compound & symmetry & case & theory & remark & result & observed \\
\hline
ZnCdGeSe₄ & I4̄ & - & r2SCAN meta-GGA & - & mean electronic relative permittivity 6.397; long-wavelength refractive index (mean over directions) 2.529 & - \\
Mg2V2O7 & C2/m & -1.5% biaxial strain in the (100) plane, other dimensions held & EV93 & - & mean electronic relative permittivity 4.151; long-wavelength refractive index (mean over directions) 2.038 & - \\
ZnAlPO & Pca2₁ & - & DFT (PBEsol) & - & mean electronic relative permittivity 7.547; long-wavelength refractive index (mean over directions) 2.747 & - \\
ScTaO₄ & C2/m & - & r2SCAN+D3(BJ) & - & mean electronic relative permittivity 4.054; long-wavelength refractive index (mean over directions) 2.014 & - \\
CsNaOsO₄ & I4̄ & - & DFT (PBEsol) & doubtful & mean electronic relative permittivity 2.627; long-wavelength refractive index (mean over directions) 1.621 & - \\
ScS2 & C2/m & - & r2SCAN meta-GGA & - & mean electronic relative permittivity 8.010; long-wavelength refractive index (mean over directions) 2.830 & - \\
CsRb₂P & Fm3̄m & - & DFT (PBEsol) & doubtful & mean electronic relative permittivity 7.505; long-wavelength refractive index (mean over directions) 2.740 & - \\
MgBe4S2Se3 & Imm2 & on the lattice of CdBe4S2Se3 & r2SCAN+D4 & - & mean electronic relative permittivity 5.088; long-wavelength refractive index (mean over directions) 2.256 & - \\
Mg₂Sb₂SeS₃I₂ & Cm & - & r2SCAN meta-GGA & - & mean electronic relative permittivity 7.261; long-wavelength refractive index (mean over directions) 2.695 & - \\
ordered YAl₀.₇₅Ga₀.₂₅O₃ & P1̄ & - & DFT (PBEsol) & - & mean electronic relative permittivity 4.238; long-wavelength refractive index (mean over directions) 2.059 & - \\
Al₃As₂Sb & I4̄m2 & - & DFT (PBEsol) & doubtful & mean electronic relative permittivity 10.72; long-wavelength refractive index (mean over directions) 3.274 & - \\
red ZnP₂ & - & +1.5% shear strain between [001] and [100] & r2SCAN+D3(BJ) & - & mean electronic relative permittivity 9.014; long-wavelength refractive index (mean over directions) 3.002 & unstrained ZnP2 (P41212): refractive index 3.28 (single crystal, at 632.8 nm, in the basal plane, 293 K) \\
MgInBr₃ & Pm3̄m & - & r2SCAN meta-GGA & - & mean electronic relative permittivity 4.188; long-wavelength refractive index (mean over directions) 2.046; birefringence (extraordinary less ordinary index) 0.000 & - \\
ordered Ga₀.₂Al₀.₈P & I4̄ & +0.5% biaxial strain in the (110) plane & r2SCAN+D3(BJ) & - & mean electronic relative permittivity 7.714; long-wavelength refractive index (mean over directions) 2.777 & - \\
Mg₂CdO₃ & P3̄m1 & - & N12 & - & mean electronic relative permittivity 3.961; long-wavelength refractive index (mean over directions) 1.990; birefringence (extraordinary less ordinary index) 0.023 & - \\
ordered Al₂S₂Te₀.₅Se₀.₅ & Imm2 & - & DFT-LDA & - & mean electronic relative permittivity 5.591; long-wavelength refractive index (mean over directions) 2.365 & - \\
InSeO₃F & P2₁/m & - & DFT (PBEsol) & - & mean electronic relative permittivity 3.424; long-wavelength refractive index (mean over directions) 1.850 & - \\
AlGaSe₅ & I4̄ & - & r2SCAN meta-GGA & - & mean electronic relative permittivity 8.644; long-wavelength refractive index (mean over directions) 2.940 & - \\
SiC₃O₈ & C2 & - & N12 & - & mean electronic relative permittivity 2.664; long-wavelength refractive index (mean over directions) 1.632 & - \\
RbMgH2F & P4/mmm & - & r2SCAN+D4 & - & mean electronic relative permittivity 2.864; long-wavelength refractive index (mean over directions) 1.692; birefringence (extraordinary less ordinary index) -0.077 & - \\
Rb₂AgCl₇ & I4/mmm & - & r2SCAN meta-GGA & doubtful & mean electronic relative permittivity 5.147; long-wavelength refractive index (mean over directions) 2.269 & - \\
Cs₂CaThSe₄ & P2/m & - & r2SCAN meta-GGA & - & mean electronic relative permittivity 4.623; long-wavelength refractive index (mean over directions) 2.150 & - \\
Rb2NaAgTiSe4 & C222 & at 2 GPa & DFT (PBEsol) & doubtful & mean electronic relative permittivity 5.149; long-wavelength refractive index (mean over directions) 2.269 & - \\
Sr₂CaSnTe₂Se₂ & P2/m & +1.2% shear strain between [001] and [010] & N12 & - & mean electronic relative permittivity 7.710; long-wavelength refractive index (mean over directions) 2.777 & - \\